Computed values

Formula; Symmetry; System; Theory; Remark; Result; lab value
ordered LiBr0.5Cl0.5; P4/mmm, no. 123; -; PBEsol; -; electron band mass 0.39 m₀; -
wurtzite zinc monoselenide (11-20); -; 11.9 Å film; PBEsol; -; EA 3.86 eV; ZnSe (F-43m): electron affinity 4.09 eV (approximate value)
ordered GaP0.2As0.8; R3m, no. 160; Zn_Ga (site 3 of 5), 1 in 15; PBE; -; "calculated widest gap in the density of states around EF 0.276 eV; calculated electronic gap between occupied and empty levels 0.000 eV"; undoped GaP0.2As0.8 (alloy, F-43m): band gap 1.62 eV (300 K)
CdPdCa2; Amm2, no. 38; -; PBE; -; formation energy -0.49 eV/atom; -
WHfO4 (0 1 0); Cmmm, no. 65; 13.9 Å film; r2SCAN; -; "⟨dNN⟩ 1.995 Å; slab thickness d between the centres of the outermost atoms 13.03 Å; shortest nearest-neighbor distance 1.879 Å"; -
hcp Cu; P63/mmc; (11-20) surface, 6.4 Å film; PBE; -; surface formation energy 1.52 J/m2; Cu (Fm-3m): mean surface energy 1.725 J/m² (crystal-vapor)
C; R-3m; -; rev-vdW-DF2; -; "lattice constant a 2.465 Å; unit cell dimension c 20.43 Å; crystallographic density Dx 2.226 g cm⁻³; ⟨dNN⟩ 1.423 Å; mean layer spacing 3.405 Å"; C (hexagonal, P63/mmc): density 2.25 g/cm³ (293 K)
Sn3HfSe2S6; -; sheet; HSE06; -; EA 5.72 eV; -
alpha-quartz germanium(IV) oxide; P3_221, no. 154; -; PBEsol; -; "lattice constant a 4.987 Å; unit cell dimension c 5.691 Å"; a = 4.972, c = 5.684 Å (trigonal, C8 type)
CuNiCo3; Imm2, no. 44; -; PET-OMat-S (machine-learned potential); -; "Hill-averaged shear modulus GH 84.42 GPa; isotropic Young's modulus in the Voigt–Reuss–Hill (VRH) scheme 219.3 GPa"; -
CdMgTe2; P3m1; -; r2SCAN; doubtful: it includes the strain energy of another functional's geometry; formation energy -0.81 eV/atom; -
HfSiC2; P63mc; (11-20) surface, 8.3 Å film; LDA; -; ionization potential 3.92 eV; -
cubic Li3Bi; Fm-3m; Cd substituting for Li (next to 4 Bi and 4 Li), 1 in 24; PBEsol; -; "lattice constant a 6.713 Å; mean dopant-site bond length (CN = 8) 2.982 Å; per-atom volume change ΔV/V0 2.788 %"; -
EuPbTe2; R-3m; -; PBE; -; calculated electronic gap between occupied and empty levels 0.061 eV; -
PbGe (1 1 0); F-43m, no. 216; 11.4 Å film; WC; doubtful: it includes the strain energy of another functional's geometry; surface formation energy 0.60 J/m2; -
Al8Ni2Co4RhPt; I4/mmm, no. 139; -; PBE; -; "DOS near EF (about ±0.4 eV) 0.460 states/eV per atom; DOS spin polarization near EF 13.61 %; maximum atom-resolved spin moment 0.625 μB; excess enthalpy over a mechanical mixture of P4/mmm RhCo2NiAl4 and P4/mmm PtCo2NiAl4 -2.864 meV per atom"; -
α-tin(II) oxide; P4/nmm, no. 129; sheet, 3 layers; LDA; -; energy of cleavage 0.57 J/m2; -
SrCaTi2O6; I-42m; La substituting for Sr, 1 in 4; r2SCAN+D3(BJ); doubtful; "total spin moment ms of the cell 0.433 μB; maximum atom-resolved spin moment 0.040 μB"; -
rutile tungsten(IV) oxide; -; -; PBE; -; "lattice constant a 4.992 Å; unit cell dimension c 2.703 Å; crystallographic density Dx 10.64 g cm⁻³; ⟨dNN⟩ 1.981 Å; shortest nearest-neighbor distance 1.981 Å"; WO2 (MoO2 type, monoclinic, P21/c): density 10.82 g/cm³ (X-ray)
HfNF; F-43m; (110) surface, 9.1 Å film; HSE06@PBE; -; EA 1.50 eV; -
PbSi3Ge4; P-4m2, no. 115; Si_Ge^{0} (next to 2 Pb and 2 Si), 32-atom cell, from the pure elements; PET-OMAD-S (machine-learned potential); -; ΔEf 0.15 eV; -
MgAgAs-type SnAuSc (1 1 0); -; 20.7 Å film; LAK; -; work function φ 4.05 eV; -
IrWO4; Cmmm, no. 65; -; PBE; -; "lattice constant a 6.605 Å; b lattice parameter 6.760 Å; unit cell dimension c 3.047 Å; crystallographic density Dx 10.74 g cm⁻³; ⟨dNN⟩ 1.987 Å; shortest nearest-neighbor distance 1.942 Å"; -
ordered CsCdI2.5Br0.5; I4/mmm, no. 139; -; PBEsol; -; formation energy -1.15 eV/atom; -
ordered Ga0.5Al0.5Sb (0 1 0); Cm, no. 8; 11.2 Å film; PBE; -; "⟨dNN⟩ 2.764 Å; slab thickness d between the centres of the outermost atoms 9.304 Å; shortest nearest-neighbor distance 2.680 Å"; -
β-ruthenium tetraphosphide; P-1, no. 2; -; r2SCAN; -; calculated band gap 1.32 eV; band gap 0.64 eV (h, triclinic, powder, 400 to 550 K, thermal gap, twice the resistivity activation energy, resistivity vs temperature)
wurtzite MgO; P63mc; neutral H interstitial, 48-atom cell, O-rich; PBEsol; -; ΔEf 2.48 eV; -
rock salt potassium fluoride; -; -; PBE; -; calculated minimum direct energy gap 6.308 eV; band gap 10.7 eV (rocksalt)
alpha-titanium(III) bromide; -; sheet, 1 layer; PBE+D3(BJ); -; "DOS near EF (about ±0.2 eV) 0.752 states/eV per atom; DOS spin polarization near EF 100 %; maximum atom-resolved spin moment 0.811 μB"; -
Nb2ScYO8; P2, no. 3; -; SCAN; -; "calculated widest gap in the density of states around EF 3.767 eV; calculated electronic gap between occupied and empty levels 3.767 eV"; -
antifluorite Rb2Se; Fm-3m; -; PBE+D3; -; calculated band gap 1.83 eV; -
Sn2CuPt; -; (10-10) film, about 11 Å thick, with Pb for the outermost Sn; LDA; -; work function φ 4.23 eV; -